{"formula": "Ag2S2Sr", "sg": "#164", "xc": "DFT (PBEsol)", "elastic stiffness coefficient c13 [GPa]": 44.76, "elastic stiffness coefficient c33 [GPa]": 103.2, "elastic stiffness coefficient c44 [GPa]": 22.39, "Poisson's ratio from the Hill-averaged bulk and shear moduli": 0.323, "isotropic aggregate VP [km/s]": 4.205, "speed of sound (shear waves, polycrystal) [km/s]": 2.151}
{"formula": "GeO6TaY", "sg": "#102", "xc": "DFT (PBEsol)", "elastic stiffness coefficient c13 [GPa]": 130.5, "elastic stiffness coefficient c33 [GPa]": 446.6, "elastic stiffness coefficient c44 [GPa]": 71.38, "Poisson's ratio from the Hill-averaged bulk and shear moduli": 0.305, "isotropic aggregate VP [km/s]": 6.867, "speed of sound (shear waves, polycrystal) [km/s]": 3.636}
{"formula": "CoFeNi6", "sg": "#123", "xc": "DFT-LDA", "elastic stiffness coefficient c13 [GPa]": 204.4, "elastic stiffness coefficient c33 [GPa]": 348.7, "elastic stiffness coefficient c44 [GPa]": 159.3, "highest spin moment of any atom [Bohr magnetons]": 2.675, "E_MCA (positive: easy axis, negative: easy plane) [meV per atom]": -0.029, "magneto-crystalline anisotropy energy (MAE) per volume (positive values favour an easy axis) [MJ/m³]": -0.461}
{"formula": "TiZrCN", "sg": "P4/mmm", "xc": "DFT (PBEsol)", "elastic stiffness coefficient c13 [GPa]": 108.0, "elastic stiffness coefficient c33 [GPa]": 525.3, "elastic stiffness coefficient c44 [GPa]": 164.7, "Poisson's ratio from the Hill-averaged bulk and shear moduli": 0.210, "isotropic aggregate VP [km/s]": 9.104, "speed of sound (shear waves, polycrystal) [km/s]": 5.518, "expt.": "TiZrCN (alloy, Fm-3m): Poisson's ratio = 0.21 (sound velocity)"}